Calculated properties

TiCuAg (space group P63/mmc) was studied in EAM (force field), where its compression modulus equals 111 GPa.
Within r2SCAN, CaMgCu (space group P4/nmm) is found to have a heat of formation of -0.08 eV per atom.
AlInSbBi (space group Pmm2) (-2.4% equibiaxial strain in (010)) was studied in LDA, where its computed band gap equals 0.00 eV.
Al2Ge2O7 (space group C2/m) was studied in PBEsol, where its volume per atom equals 10.8 A^3/atom. Experiment gives Al2Ge2O7 (C2/c) a volume of 11.39 Å³/atom (diffraction).
LiInS2 (space group P-3m1) was studied in PBEsol, where its CBM effective mass equals 0.39 m_0.
ZrPd2Au (space group I4/mmm) (under 5 GPa pressure) was studied in PBEsol, where its volume per atom equals 15.9 A^3/atom.
Ba2SrLa3Ca6 (space group I4mm) was studied in WC, where its density of states within about 0.4 eV of the Fermi energy equals 1.558 states/eV per atom.
ordered Y3ZnAl1.5In0.5 (space group I4mm) was studied in SG4, where its heat of formation equals -0.43 eV per atom.
Nb2GeC MAX phase was studied in PBEsol, where its heat of formation equals -0.64 eV per atom.
Within PBEsol, ScInGaN3 (space group P3m1) is found to have a CBM effective mass of 0.37 m_0.
Within PET-OMAD-S (machine-learned potential), BeMg3Te4 (space group Cm) is found to have a compression modulus of 39 GPa.
Within Stillinger-Weber (force field), ordered CdS0.25Se0.75 (space group Pmn21) (under 1.5 GPa pressure) is found to have a volume per atom of 26.2 A^3/atom.
MgAl2O4 spinel (+2.4% strain along [111], no Poisson relaxation) was studied in PBEsol, where its low-frequency dielectric constant equals 8.8. As measured, unstrained MgAl2O4 (spinel, Fd-3m) has a static permittivity of 8.3 (ceramic, at 9.3 GHz).
1T-TiS2 (space group P-3m1) (-2% uniaxial strain along [11-20]) was studied in vdW-DF3-opt1, where its volume per atom equals 18.1 A^3/atom. Measurements on unstrained TiS2 (P-3m1) find a volume of 19.14 Å³/atom (diffraction).
In2O3 (space group P63/mmc) (under 2 GPa pressure) was studied in TPSS, where its volume per atom equals 13.6 A^3/atom. Experiment gives In2O3 (R-3c) at ambient pressure a volume of 12.61 Å³/atom (diffraction).
Nb2AuC (space group P63/mmc) was studied in r2SCAN, where its lattice parameter a equals 3.162 Å, its unit cell dimension c equals 13.83 Å, its mass density equals 10.94 g/cm³ and its average nearest-neighbor distance equals 2.362 Å. When Nb2AuC (P63/mmc) is measured, a = 3.175, c = 14.062 Å (powder, X-ray diffraction).